Q: What does r2SCAN+SOC give for Hf2Ge (I4/mcm, no. 140) (-1% uniaxial strain along [110])?
A: The V/N is 19.1 A^3/atom.

As measured, unstrained Y2Si2O7 (C2/m) has a volume of 12.92 Å³/atom (280 K, diffraction).
Q: What does vdW-DF3-opt2 give for β-Y2Si2O7 (C2/m) (-0.75% biaxial strain in the (100) plane)?
A: The V/N is 13.0 A^3/atom.

Task: estimate the DFT (PBEsol) result for Pt8Ag (I4/mmm, no. 139).
Answer: V/N 15.2 A^3/atom

When Zn2GeO4 (R-3) is measured, the volume is 13.41 Å³/atom (diffraction).
Task: estimate the r2SCAN meta-GGA result for Zn2GeO4 (Imma).
Answer: V/N 10.5 A^3/atom

Q: What does DFT (PBEsol) give for Nb3Pd (Pm-3n, no. 223)?
A: The V/N is 16.9 A^3/atom.

Task: estimate the r2SCAN meta-GGA result for Ag2ZnPbTe4 (I-42m).
Answer: V/N 33.0 A^3/atom

Q: What does r2SCAN meta-GGA give for In2Al2PAs3 (P3m1) (-2.4% biaxial strain in the (10-10) plane)?
A: The V/N is 24.1 A^3/atom.

Q: What does r2SCAN+SOC give for TiTaNbIr (F-43m, no. 216)?
A: The V/N is 16.2 A^3/atom.

Task: estimate the r2SCAN meta-GGA result for Ca3InPd4 (Im-3m).
Answer: V/N 20.1 A^3/atom

Task: estimate the DFT (PBEsol) result for TaMo2Ga (P4/mmm, no. 123).
Answer: V/N 15.7 A^3/atom

Q: What does r2SCAN meta-GGA give for Mn2FeGa (F-43m) (remark: doubtful)?
A: The V/N is 12.5 A^3/atom.

Task: estimate the MS-PBEl result for ordered Zn0.5Cd0.25Hg0.25Se (I-42m, no. 121).
Answer: V/N 26.2 A^3/atom

Task: estimate the DFT (PBEsol) result for LaGaTe2 (Pmc21, no. 26).
Answer: V/N 28.2 A^3/atom

Q: What does DFT (PBEsol) give for TbSH (P4/nmm, no. 129)?
A: The V/N is 14.8 A^3/atom.

Q: What does optPBE-vdW give for Hf2TiS2Se4 (C2/m)?
A: The V/N is 24.2 A^3/atom.

Task: estimate the r2SCAN+SOC result for Rh3AuZn2 (P4/mmm).
Answer: V/N 14.1 A^3/atom

Task: estimate the DFT-LDA result for AgMn2TlTe4 (I-42m, no. 121).
Answer: V/N 30.7 A^3/atom

Task: estimate the DFT (PBEsol) result for Na3PSe3S (R3m).
Answer: V/N 23.1 A^3/atom

Task: estimate the r2SCAN meta-GGA result for Ta2FeMo2Ni (C2/m, no. 12).
Answer: V/N 14.7 A^3/atom

Task: estimate the r2SCAN meta-GGA result for La4Pd3O8 (I4/mmm) (-0.8% biaxial strain in the (001) plane).
Answer: V/N 14.5 A^3/atom

Task: estimate the r2SCAN meta-GGA result for ScAuS2 (P3m1, no. 156).
Answer: V/N 20.7 A^3/atom

Q: What does r2SCAN meta-GGA give for Lu7InO12 (Pm, no. 6)?
A: The V/N is 12.0 A^3/atom.

Q: What does HSE12 give for RuPdP (F-43m, no. 216)?
A: The V/N is 14.0 A^3/atom.

Q: What does rMS-RPBEl give for Cs2Al2As2S (C2/m, no. 12) (at 2 GPa)?
A: The V/N is 29.2 A^3/atom.

Q: What does rVV10 give for CuTe2S (Cm)?
A: The V/N is 25.3 A^3/atom.

Experiment gives SrCO3 (Pnma) a volume of 12.95 Å³/atom (diffraction).
Q: What does PBE0-1/3 give for strontium carbonate (R3m, no. 160)?
A: The V/N is 13.0 A^3/atom.

Task: estimate the r2SCAN meta-GGA result for Ta8NiSi3 (P422, no. 89).
Answer: V/N 15.9 A^3/atom

Task: estimate the r2SCAN0 result for MgCu2SiTe3Se (Cm, no. 8).
Answer: V/N 26.2 A^3/atom

Task: estimate the LAK result for Si7C (P-4m2, no. 115) (-0.8% biaxial strain in the (110) plane).
Answer: V/N 17.4 A^3/atom

Task: estimate the r2SCAN meta-GGA result for Ag2GaBSSe3 (P1) (+1% biaxial strain in the (001) plane).
Answer: V/N 21.1 A^3/atom

Task: estimate the HSE06 hybrid DFT result for BaPO3 (C2/m).
Answer: V/N 13.6 A^3/atom

Task: estimate the PET-OMat-S (machine-learned potential) result for TaMo4VC3 (P3m1, no. 156).
Answer: V/N 12.5 A^3/atom